Formula & Symmetry & Case & Functional & Remark & Result & experiment \\
\hline
rock-salt CaS & Fm-3m & - & PBEsol & - & length of lattice vector a 5.632 angstrom; crystallographic density Dx 2.683 g/cm^3; average distance from each atom to its closest neighbor 2.816 angstrom; mean Ca–neighbor distance (6 nearest neighbors) 2.816 angstrom & a = 5.68 Å (cF8), density = 2.602 g/cm³ (oldhamite, X-ray) \\
β-Sn & I41/amd & - & GFN1-xTB (tight binding) & - & average volume per atom 22.2 Å^3/atom & volume = 27.06 Å³/atom (298 K, diffraction) \\
YGaN2 & P-4m2 & - & HSE06 & - & calculated band gap 1.50 eV & - \\
NaNCO & R3m & +1% equibiaxial strain in (0001) & SevenNet-0 (machine-learned potential) & - & energy relative to the unstrained structure 0.381 meV atom⁻¹; ⟨σ∥⟩ (tension positive) 0.405 GPa & - \\
rock-salt LaP & - & uniaxial strain ∥ [001]: +0.75% & LDA (VWN) & - & density of states within about 0.2 eV of the Fermi energy 0.096 states/eV per atom & - \\
In4P3As & P-4m2 & - & PBE & - & calculated minimum direct band gap 0.187 eV & - \\
marcasite FeS2 & Pnnm & uniaxial strain ∥ [001]: +1.5% & PBEsol & - & energy relative to the unstrained structure 2.487 meV atom⁻¹; uniaxial stress (tension positive) 4.210 GPa & - \\
RuZr3N4 & I4/mmm & - & PBEsol & - & density of states within about 0.2 eV of the Fermi energy 0.380 states/eV per atom; isotropic shear modulus μ (Hill approximation) 114.0 GPa; E_VRH 300.4 GPa; elastic stiffness constant C11 529.5 GPa; elastic stiffness constant C12 128.8 GPa; elastic stiffness constant C13 134.9 GPa & - \\
AgCuSn2 & Pmm2 & - & MACE-MPA-0 (machine-learned potential) & - & enthalpy of formation 0.13 eV per atom & - \\
3C-SiC & F-43m & 3 GPa & GFN1-xTB (tight binding) & - & average volume per atom 11.1 Å^3/atom & SiC (F-43m) at ambient pressure: volume = 10.35 Å³/atom (diffraction) \\
Hf2CO & P-3m1 & constrained to the Hf2CN lattice & PBEsol & - & density of states within about 0.2 eV of the Fermi energy 0.234 states/eV per atom; mean Fermi speed 4.203 10⁵ m/s; directionally averaged bare plasma frequency 3.565 eV; basal-plane Drude plasma energy ħω_p 2.917 eV; bare c-axis plasma frequency ωp,c 4.595 eV; bulk resistivity × MFP, directional mean 19.61 10⁻¹⁶ Ω m² & - \\
AlGa2N2P & I-4m2 & - & r2SCAN & - & average volume per atom 13.5 Å^3/atom & - \\
YCu & R-3m & - & PET-OMAD-S (machine-learned potential) & - & elastic stiffness constant C44 31.94 GPa; Poisson's ratio (Voigt–Reuss–Hill average) 0.299; longitudinal wave speed cL in a polycrystal 4.316 km/s; speed of sound (shear waves, polycrystal) 2.312 km/s; ΘD (elastic) 282.9 K & YCu (Pm-3m): Poisson's ratio = 0.3 (from measured elastic constants); YCu (Pnma): Debye temperature = 260 K (calorimetric, calorimetry 2-80 K) \\
alpha-Zr & - & - & PBE & - & average volume per atom 23.4 Å^3/atom & volume = 23.28 Å³/atom (diffraction) \\
CaZn5 & P6/mmm & constrained to the YZn5 lattice & PBEsol & - & density of states within about 0.2 eV of the Fermi energy 0.338 states/eV per atom & - \\
A7 Sb & - & -0.75% equibiaxial strain in (10-10) & PET-MAD-S 1.6 (machine-learned potential) & - & energy relative to the unstrained structure 0.543 meV atom⁻¹; ⟨σ∥⟩ (tension positive) -0.412 GPa & - \\
NbAs & P-6m2 & - & PET-OMAD-S (machine-learned potential) & - & elastic stiffness constant C44 150.0 GPa; Poisson's ratio (Voigt–Reuss–Hill average) 0.260; longitudinal wave speed cL in a polycrystal 5.736 km/s; speed of sound (shear waves, polycrystal) 3.268 km/s; ΘD (elastic) 419.7 K & NbAs (Weyl semimetal phase, I41md): Debye temperature = 450 K (single crystal, calorimetric, thermal relaxation calorimetry) \\
RhCuAl4 & I422 & - & PBEsol & - & bulk elastic modulus 127 GPa & - \\
fcc Li & - & - & PBEsol & - & electron-phonon coupling strength λ 0.380; electron mean free path λ (300 K) 10.54 nm & Li (phase not stated): electron–phonon coupling constant = 0.4 (recommended thermodynamic lambda) \\
cubic AlP & - & uniaxial strain ∥ [001]: +1.6% & PBEsol & - & average volume per atom 20.5 Å^3/atom & - \\
CsCl-type RhZn & - & - & PET-OMAD-S (machine-learned potential) & - & longitudinal wave speed cL in a polycrystal 5.289 km/s; speed of sound (shear waves, polycrystal) 2.764 km/s; ΘD (elastic) 390.4 K & - \\
GaAlN2 & R3m & - & PBE+D3(BJ) & - & average volume per atom 11.1 Å^3/atom & - \\
InGaN2 & P-4m2 & +1.2% uniaxial strain along [001] & PBE & - & calculated minimum direct band gap 0.333 eV & In0.5Ga0.5N (alloy, wurtzite, P63mc): band gap = 1.75 eV (film, 295 K, optical absorption) \\
delafossite LaCuO2 & R-3m & - & r2SCAN & - & calculated minimum direct band gap 2.791 eV & - \\
ScInN2 & R3m & - & PET-OMat-S+D3(BJ) (machine-learned potential) & - & enthalpy of formation -0.89 eV per atom & - \\
CdCN2 & R-3m & - & GW (G₀W₀@PBEsol) & - & calculated band gap 3.68 eV & - \\
yuanjiangite (AuSn) & - & - & SevenNet-l3i5 (machine-learned potential) & without LO-TO splitting & top zone-centre optical mode 109 cm-1 & - \\
AlInP2 & P-4m2 & - & PET-OMAD-S (machine-learned potential) & - & ΔH_mix relative to InP (F-43m) and AlP (F-43m) 11.95 meV atom⁻¹ & - \\
TaAlN2 & P3m1 & - & MACE-MPA-0 (machine-learned potential) & without LO-TO splitting & top zone-centre optical mode 659 cm-1 & - \\
NiAs-type SnCu & P63/mmc & -2.4% biaxial strain in the (0001) plane & r2SCAN & - & average volume per atom 18.0 Å^3/atom & unstrained SnCu (P63/mmc): volume = 19.33 Å³/atom (diffraction) \\
cubic perovskite CsSrCl3 & - & - & r2SCAN & - & crystallographic density Dx 2.981 g/cm^3; average distance from each atom to its closest neighbor 3.069 angstrom; length of lattice vector a 5.668 angstrom; mean distance between the strontium site and the 6 closest atoms 2.834 angstrom & - \\
Ge2Si & I41/amd & +2% biaxial strain in the (001) plane & PBEsol & - & energy relative to the unstrained structure 7.339 meV atom⁻¹; ⟨σ∥⟩ (tension positive) 2.622 GPa & - \\